At the r2SCAN level, Zr3NiO (No. 63) shows a volume of 16 Å3/atom.

At the r2SCAN+rVV10 level, Zn2Sn2As3P (C2) shows a volume of 24 Å3/atom.

According to r2SCAN, Mn2FeGa3 (C2/m) has a volume of 14 Å3/atom.

At the r2SCAN level, CrWO4 (No. 65) shows a volume of 10 Å3/atom.

At the r2SCAN+U level, ZnCrO(AsO4) (No. 15) shows a volume of 12 Å3/atom.

At the r2SCAN level, Ti3H2 (Immm) shows a volume of 11 Å3/atom.

According to r2SCAN, KScTe2 (No. 166) has a volume of 33 Å3/atom.

At the r2SCAN level, Ni5Sb2 (C2/m) shows a volume of 13 Å3/atom. Experiment gives Ni5Sb2 (C2) a volume of 13.62 Å³/atom (diffraction).

At the r2SCAN level, β-Zr2N2S shows a volume of 15 Å3/atom. Experimentally, Zr2N2S (P63/mmc) has a volume of 14.47 Å³/atom (diffraction).

According to HSE06, LiFeGeO4 (Imma) has a volume of 10 Å3/atom.

According to r2SCAN, AgGaTeSe (I212121) has a volume of 28 Å3/atom.

According to r2SCAN, Ni8PdS8 (No. 225) has a volume of 15 Å3/atom.